DFT results

WC run on YFeGa intermetallic (space group P4/nmm), +2% biaxial strain parallel to (110) finished: volume = 19.0 Å³/atom
EAM (force field) run on Fe2PtAgNi4 intermetallic (space group P4/mmm) finished: volume = 12.3 Å³/atom
LDA run on CsCl-type plutonium monoselenide finished: volume = 20.7 Å³/atom [experimental value: PuSe (Fm-3m): volume = 24.05 Å³/atom (diffraction)]
LDA run on LiMgAl4 (space group F-43m) finished: volume = 17.9 Å³/atom
PET-MAD-S 1.6+D3(BJ) (machine-learned potential) run on BaLuAgS2Te (space group Cmcm) finished: volume = 27.0 Å³/atom
MACE-MPA-0 (machine-learned potential) run on Al2SiO5 (space group Cmcm) finished: volume = 9.5 Å³/atom [experimental value: Al2SiO5 (P-1): volume = 9.17 Å³/atom (298 K, diffraction)]
MS-PBEl run on HfNbAg intermetallic (space group I4mm) finished: volume = 18.7 Å³/atom
GGA-PBEsol run on Ni2Ge (dinickel germanide) (space group P-62m) finished: volume = 11.6 Å³/atom
HSE run on LaAu5 intermetallic (space group P6/mmm) finished: volume = 21.2 Å³/atom
GGA-PBEsol run on SrMn2N3 (space group Cmcm), -0.75% biaxial strain in the (010) plane finished: volume = 13.3 Å³/atom
GGA-PBEsol run on MoRu intermetallic (space group P-3m1) finished: volume = 14.4 Å³/atom
GGA-PBEsol run on barium indium oxide (Ba3In2O6) (space group I4/mmm) finished: volume = 17.1 Å³/atom [experimental value: volume = 17.33 Å³/atom (diffraction)]
r²SCAN run on CuNiSbS3 (space group P212121), -0.5% biaxial strain parallel to (001) finished: volume = 18.6 Å³/atom
HSE run on PdIn (space group Pm-3m), +1.5% biaxial strain in the (111) plane finished: volume = 17.8 Å³/atom
PET-OMat-S (machine-learned potential) run on lead gallium telluride (PbGa2Te4) (space group Cccm) finished: volume = 33.3 Å³/atom
LDA run on cadmium mercury oxide (CdHgO2) (space group P4/nmm) finished: volume = 13.3 Å³/atom [experimental value: CdHgO2 (C2/m): volume = 15.04 Å³/atom (diffraction)]
r²SCAN run on AgGaSe2 (silver gallium selenide) (space group Pmn21) finished: volume = 25.2 Å³/atom [experimental value: AgGaSe2 (I-42d): volume = 24.42 Å³/atom (diffraction)]
r²SCAN+rVV10 run on C6H4F8N2O6 (space group P-1), -1% uniaxial strain along [100] finished: volume = 10.1 Å³/atom [experimental value: unstrained C6H4F8N2O6 (P-1): volume = 11.69 Å³/atom (293 K, diffraction)]
r²SCAN run on Pd3Cu2AgIn2 (space group R3m) finished: volume = 15.6 Å³/atom
SG4 run on lutetium copper antimonide (LuCuSb2) (space group P4/nmm) finished: volume = 21.1 Å³/atom
GGA-PBEsol run on lutetium nickel carbide (LuNiC2) (space group P4/nmm) finished: volume = 10.6 Å³/atom
MACE-MPA-0 (machine-learned potential) run on PdNi2 intermetallic (space group P-3m1) finished: volume = 12.6 Å³/atom
GGA-PBEsol run on Ir10CuPd intermetallic (space group P-6m2) finished: volume = 14.0 Å³/atom
CHGNet 0.3.0 (machine-learned potential) run on MoN (molybdenum mononitride) (space group P63/mmc), -0.5% biaxial strain parallel to (11-20) finished: volume = 10.2 Å³/atom [experimental value: unstrained MoN (P63mc): volume = 10.01 Å³/atom (diffraction)]